First-principles data

titanium orthosilicate (010) (space group No. 65), 12.6 Å film by DFT-HSE06 → calculated minimum vertical band gap 2.625 eV
tricalcium aluminate (space group No. 139) by DFT-HSE06 → calculated minimum vertical band gap 4.407 eV
AsS2 (space group C2), sheet, 3 layers by HSE06+D3 → calculated minimum vertical band gap 3.213 eV, hole effective mass (harmonic mean over directions) 0.585 m₀
Zr₂Sc₂O₇ (010) (space group No. 12), 8.9 Å film by HSE12 → calculated minimum vertical band gap 6.013 eV
Al₃As₂Sb (101̄0) (space group No. 186), 7.1 Å film by DFT-HSE06 → calculated minimum vertical band gap 1.648 eV
Sn₃ZrSe₈ (space group No. 10) by r2SCAN+D3(BJ) → calculated minimum vertical band gap 0.844 eV
BaMoO4 (space group P21/m) by DFT-r2SCAN → calculated minimum vertical band gap 4.534 eV; vs expt.: BaMoO4 (I41/a): optical gap 4.43 eV (at an unstated temperature, by optical absorption, on a single crystal)
BeMgSe₂ (110) (space group No. 122), 10.0 Å film by DFT-PBEsol → calculated minimum vertical band gap 2.833 eV
Sn₂ZrS₂Se₄ (space group No. 8) by HSE12s → calculated minimum vertical band gap 1.539 eV
SrHOCl (112̄0) (space group No. 186), 6.2 Å film by DFT-HSE06 → calculated minimum vertical band gap 5.514 eV
TlYSSe (112̄0) (space group No. 186), 6.0 Å film by DFT-PBEsol → calculated minimum vertical band gap 1.518 eV
TlAuBr₄ (space group No. 12), two-dimensional structure, 3 layers by DFT-r2SCAN → calculated minimum vertical band gap 1.130 eV
LaTl5Te4 (space group C2/m), (100) surface, 9.9 Å film by HSE12 → calculated minimum vertical band gap 2.088 eV
NiHfSi (space group No. 166) by DFT-PBEsol (remark: doubtful: the gap is so narrow that the bands may be crossed or inverted) → calculated minimum vertical band gap 0.147 eV
Zn₂Hg₃Te₅ (100) (space group No. 119), 6.7 Å film by DFT-HSE06 → calculated minimum vertical band gap 1.644 eV
NbSe₂Cl₂ (space group No. 2), two-dimensional structure, 2 layers by rVV10 → calculated minimum vertical band gap 0.948 eV
MoZrN₂ (101̄0) (space group No. 157), 10.6 Å film by HISS → calculated minimum vertical band gap 0.221 eV
AgNa₄I₅ (space group No. 166) by HSE12 → calculated minimum vertical band gap 4.058 eV, hole effective mass (harmonic mean over directions) 1.095 m₀
AgKF₆ (112̄0) (space group No. 166), 7.7 Å film by GW (G0W0@r2SCAN) → calculated minimum vertical band gap 6.329 eV
Zn₂MgO₃ (112̄0) (space group No. 164), 9.0 Å film by DFT-HSE06 → calculated minimum vertical band gap 2.316 eV; vs expt.: Zn2MgO3 (alloy, P63mc): band gap 3.99 eV (film, optical transmission)
CaTlSCl (space group R3m), sheet, 2 layers by DFT-HSE06 → calculated minimum vertical band gap 1.791 eV, hole effective mass (harmonic mean over directions) 5.428 m₀
antimony telluride (space group No. 164), two-dimensional structure, 1 layer by HSE06+D3 → calculated minimum vertical band gap 1.159 eV
In2Te5 (space group C2/m), sheet, 4 layers by HISS → calculated minimum vertical band gap 1.922 eV
PtSiS, (100)-oriented slab, about 9 Å thick, with Se for the outermost S by DFT-HSE06 → calculated minimum vertical band gap 0.680 eV